Compound  Symmetry  Case  lab value  Method  Remark  Result
AgCoP  F-43m  -  -  r²SCAN+rVV10  -  ΔH_f 0.20 eV per atom
Al3 Ir1 Rh2  P4/mmm, tetragonal  -  -  LAK  -  DOS near E_F (about ±0.2 eV) 0.232 states/eV per atom
HfTiC2  Pmmn  -  -  r²SCAN  -  mass per unit volume 9.150 g cm⁻³; mean nearest-neighbour distance 2.212 Å; cell length a 3.176 Å; unit-cell edge length b 4.511 Å; c lattice constant 6.342 Å; average nearest-neighbor distance at the 6-coordinate Hf site 2.276 Å
Ti2RhPtGa2  P-6m2  -  -  OFR2  doubtful: it includes the strain energy of another functional's geometry  ΔH_f -0.79 eV per atom
In2S2Te  I41md  -  -  PET-MAD-S 1.6 (machine-learned potential)  -  isotropic shear modulus μ (Hill approximation) 12.16 GPa; modulus of elasticity (Hill average) 30.04 GPa; second-order elastic constant C11 39.03 GPa; second-order elastic constant C12 9.73 GPa; second-order elastic constant C13 10.26 GPa; second-order elastic constant C33 32.51 GPa
Cd3 Mg2 S1 Se4  Imm2, orthorhombic  -  -  PBEsol  -  ΔH_f -0.84 eV per atom
Al1 Mg2 Nb1 O6  Fm-3m, cubic  -  -  r²SCAN+rVV10  -  calculated band gap E_g 2.46 eV
V6B3C  Amm2  -  -  MACE-MPA-0 (machine-learned potential)  -  ΔH_f -0.62 eV per atom
dolomite CaMgC2O6  R-3, rhombohedral  -  volume = 10.65 Å³/atom (diffraction)  vdW-DF3-opt1  -  V/N 10.6 Å³ per atom
mercury(II) metavanadate (HgV2O6)  C2/m, monoclinic  -  -  HSE06  -  calculated band gap E_g 4.23 eV
Ag1 La1 O1 Se1  P4/nmm, tetragonal  -  -  r²SCAN+D3(BJ)  without LO-TO splitting  highest-frequency Γ mode without LO–TO splitting 441 cm⁻¹
Hg3Ga3Te2SeI3  P31m  -  -  HSE06+D3  -  maximum zone-centre vibrational frequency of the computational cell 257.1 cm⁻¹; mixing energy relative to HgGaTeI and HgGaSeI in the P3m1 structure -1.097 meV atom⁻¹
tripotassium vanadate (K3VO4)  I-42m, tetragonal  -2% biaxial strain in the (001) plane  -  LDA  -  calculated direct band gap 3.547 eV
HfSe2Cl2  P-1  -  -  r²SCAN+D3(BJ)  -  softest optical mode frequency at q = 0 (negative if unstable) 67.09 cm⁻¹
C2 Cs1 Cu1  P4_2/mmc, tetragonal  -  -  r²SCAN  -  calculated band gap E_g 1.81 eV
barium antimonate (BaSb2O6)  P4/mmm, tetragonal  +2% biaxial strain in the (001) plane  unstrained BaSb2O6 (P-31m): volume = 15.59 Å³/atom (294 K, diffraction)  PBEsol  -  V/N 14.5 Å³ per atom
As2 Sn2 Te5  P-3m1, trigonal  +2% biaxial strain in the (0001) plane  -  HSE06  -  calculated direct band gap 0.288 eV
cadmoselite (cadmium selenide)  -  -  volume = 28.05 Å³/atom (diffraction)  LDA  -  V/N 27.2 Å³ per atom
Cr1 Mo1 V2  F-43m, cubic  -1.5% biaxial strain in the (001) plane  -  MS1  -  DOS near E_F (about ±0.2 eV) 0.842 states/eV per atom; ⟨v_F⟩ 5.048 10⁵ m/s; E(ε) − E(0) 8.085 meV atom⁻¹; mean biaxial stress (tension positive) -6.662 GPa
C1 Ga1 Hf2  P6_3/mmc, hexagonal  -  -  HSE06  -  DOS near E_F (about ±0.2 eV) 0.214 states/eV per atom; isotropic shear modulus μ (Hill approximation) 115.8 GPa; modulus of elasticity (Hill average) 275.9 GPa; second-order elastic constant C11 323.5 GPa; second-order elastic constant C12 68.74 GPa; second-order elastic constant C13 70.89 GPa
HfTa2V3N6  P-6m2  -  -  optB86b-vdW  -  V/N 9.8 Å³ per atom
Sn1 Ta1 Ti2  Cmcm, orthorhombic  -  -  PBEsol  -  softest optical mode frequency at q = 0 (negative if unstable) 95.14 cm⁻¹
Ag1 Ba2 O4 Sc1  P4/mmm, tetragonal  -  -  CAM-B3LYP  -  calculated band gap E_g 6.29 eV
Ni2 Sc2 Si1  Immm, orthorhombic  -  -  PBEsol+DMFT  -  calculated band gap E_g 0.00 eV
Ni1 Si1 Zr1  P6_3mc, hexagonal  -  -  SOGGA  -  ΔH_f -0.96 eV per atom
Al2BP3  P3m1  -1.5% biaxial strain in the (0001) plane, other dimensions held  -  PBEsol  -  E(ε) − E(0) 5.597 meV atom⁻¹; mean biaxial stress (tension positive) -3.510 GPa
Cd1 Mg2 Se4 Te2 Zn3  P1, triclinic  -  -  HSE06  doubtful: it includes the strain energy of another functional's geometry  mixing energy relative to MgZn2Se2Te and MgCd2Se2Te in the Cm structure 0.533 meV atom⁻¹
2-manganese tetraphosphide  P-1, triclinic  -  -  PBEsol  -  softest optical mode frequency at q = 0 (negative if unstable) 160.5 cm⁻¹
alpha-BFO  -  +2% biaxial strain in the (10-10) plane, other dimensions held  BiFeO3 (perovskite): saturation moment per atom = 0.01 μB (in a saturating field, 5 K, weak ferromagnetism of canted antiferromagnet, epitaxial film, SQUID magnetometry)  r²SCAN  -  total magnetic moment per atom 0.00 μB per atom
PbPtS3Te  P3m1  -  -  LDA (VWN)  -  DOS near E_F (about ±0.2 eV) 0.371 states/eV per atom
As3 In4 N1  P3m1, trigonal  -  -  GFN1-xTB (tight binding)  -  V/N 24.8 Å³ per atom
Al1 F6 Rb1 Sn1  P1, triclinic  -  -  SG4  -  average high-frequency dielectric constant 2.443; isotropically averaged refractive index n(λ → ∞) 1.563